DFT results

face-centered cubic elemental tantalum by PBEsol+SOC -> mean atomic volume 18 Å^3/atom [measured: Ta (P-421m): volume 18.41 Å³/atom (diffraction)]